Calculated properties

crystal; symmetry; system; experiment; method; remark; result
NbSTe3W; P3m1, No. 156; Sb on the Te site (SbTe) (site 3 of 3), 1 in 12; -; r²SCAN+rVV10; -; "unit-cell edge length a 3.448 Å; cell length c 14.03 Å; doped-site bond distance d_avg, averaged over the 3 nearest neighbours 2.891 Å; volume change per atom -1.095 %"
MnNiP; P-62m, No. 189; C on the P site (CP) (next to 3 Mn and 6 Ni), 1 in 9; -; LDA; -; "unit-cell edge length a 5.709 Å; cell length c 3.302 Å; doped-site bond distance d_avg, averaged over the 9 nearest neighbours 2.147 Å; volume change per atom -2.521 %"
Ta3Ag; Pm-3n; neutral Ag vacancy, 32-atom cell; -; PBEsol; -; electronic density of states near the Fermi level (within about 0.4 eV) 1.073 states/eV per atom
monoclinic Ga2O3(001) surface; -; 22.9 Å film; -; PBE; -; E_surf 1.02 J/m²
CaMg4Sr; P6_3mc, No. 186; -; -; MACE-MPA-0 (machine-learned potential); -; formation energy from the elements -0.11 eV/atom
rock-salt HfN(001) surface; Fm-3m, No. 225; 9.1 Å film; -; PBE; -; "mean NN distance 2.209 Å; film thickness (nucleus to nucleus) 6.928 Å; shortest interatomic distance 2.140 Å"
Ta2W(110) surface; P4/mmm, No. 123; 9.2 Å film; -; r²SCAN+rVV10; -; workfunction 4.92 eV
Mg2Sn; P-62m, No. 189; -; -; LDA; -; "unit-cell edge length a 5.606 Å; cell length c 4.916 Å"
diamond cubic Si; Fd-3m; -; longitudinal speed of sound = 9.2 km/s, transverse speed of sound = 5.41 km/s, Debye temperature = 640 K; PBE; -; "longitudinal sound velocity v_l (polycrystalline) 8.699 km s⁻¹; polycrystalline shear wave velocity 5.243 km s⁻¹; elastic Debye temperature θ_D 631.3 K"
Mg4H7F; Amm2; Ag substituting for Mg (site 1 of 3), 1 in 8; -; AM05; -; substitution energy 3.37 eV
CdO2Zn(11-20) surface; R3m, No. 160; 6.9 Å film; -; r²SCAN; -; ionization energy 5.81 eV
HfO5Te; Pnma, No. 62; -; -; PBE; doubtful; formation energy from the elements -1.89 eV/atom
Fe2Si2Zr; I4/mmm, No. 139; -; -; PBEsol; -; formation energy from the elements -0.73 eV/atom
Cd4Zn2Te3S3; C2; -; -; Stillinger-Weber (force field); -; volume 27.4 A^3/atom
Li2TaNbO6; R-3; (11-20) surface, 7.7 Å film; -; PBEsol; -; ionization energy 6.96 eV
rutile MoO2; -; -; volume = 11.02 Å³/atom (diffraction); SevenNet-0 (machine-learned potential); -; volume 12.2 A^3/atom
AsPTe3; -; neutral Te vacancy (VTe) (next to 3 P) in a sheet, 30-atom cell; -; PBE; doubtful: the k-mesh, or the interpolation on it, may be too coarse; "mean radial displacement of the defect's first coordination shell (positive outward) 0.114 Å; largest atomic shift in the host crystal 0.251 Å"
cubic GaP(110) surface; -; 7.8 Å film; ionisation energy = 5.98 eV (single crystal, (110) face, 1x1 surface); PBE; -; ionization energy 5.37 eV
F4MnNi; Cmmm, No. 65; neutral F vacancy (VF) (next to 1 Mn and 2 Ni), 24-atom cell; -; PBE+U; -; "cell spin magnetic moment 13 μ_B; maximum atom-resolved spin moment 4.733 μ_B"
L12 Fe3Pd(111) surface; Pm-3m, No. 221; 6.5 Å film; -; r²SCAN; -; "electronic density of states near the Fermi level (within about 0.2 eV) 1.058 states/eV per atom; spin polarization around the Fermi energy -82.49 %; maximum atom-resolved spin moment 3.116 μ_B"
CaSeO4; I41/a; -; CaSeO4 (phase not stated): formation enthalpy = -265.25 kcal/mol (298 K); MACE-MPA-0 (machine-learned potential); -; formation energy from the elements -1.80 eV/atom
Ba2CdO2Se2Zn; Pm, No. 6; -; -; MACE-MPA-0 (machine-learned potential); doubtful: the cell and its end members may not have kept one structure; excess enthalpy over a mechanical mixture of Pm BaZnOSe and Pm BaCdOSe 8.370 meV/atom
Br3ClCuMg; Cm, No. 8; atomically thin sheet, 2 layers; -; PBE+D3(BJ); -; "electronic density of states near the Fermi level (within about 0.2 eV) 0.387 states/eV per atom; spin polarization around the Fermi energy -51.75 %; maximum atom-resolved spin moment 0.414 μ_B"
marcasite-type P2Ru; -; Co on the Ru site (CoRu), 25% Co; -; LDA; doubtful: the moment doesn't fit the electron count, so bands are partly filled on this k-mesh; "cell spin magnetic moment 0.718 μ_B; maximum atom-resolved spin moment 0.424 μ_B"
chalcopyrite CuInS2(110) surface; I-42d, No. 122; 5.9 Å film; -; PBE; -; "mean NN distance 2.305 Å; film thickness (nucleus to nucleus) 4.284 Å; shortest interatomic distance 2.225 Å"
stishovite (O2Si); P4_2/mnm, No. 136; Ge on the Si site (GeSi), 1 in 8; -; LDA; -; "unit-cell edge length a 4.191 Å; cell length c 2.698 Å; doped-site bond distance d_avg, averaged over the 6 nearest neighbours 1.849 Å; volume change per atom 2.340 %"
GeN8Si3Sn2; Pm, No. 6; -; -; r²SCAN+rVV10; -; electron effective mass m* 0.34 mₑ
Ca2F6Sr; -; (110) thin film, about 10 Å thick ({111} on the underlying cubic axes), with H for the outermost F; -; PBE0@PBE; -; ionization energy 7.00 eV
Hf3O8W(100) surface; Cmmm, No. 65; 6.8 Å film; -; PBE; -; electronic density of states near the Fermi level (within about 0.2 eV) 0.382 states/eV per atom
C; R-3m, No. 166; atomically thin sheet, 2 layers; C (graphene, P63/mmc): work function = 4.6 eV (monolayer); optB88-vdW; doubtful; workfunction 4.65 eV
GeMgO3; C2/m, No. 12; -; GeMgO3 (phase not stated): formation enthalpy = -1208.3 kJ/mol (298 K); AM05; doubtful: it includes the strain energy of another functional's geometry; formation energy from the elements -2.14 eV/atom
Be4PdZn; F-43m, No. 216; -; -; vdW-DF-C09; -; electronic density of states near the Fermi level (within about 0.4 eV) 0.179 states/eV per atom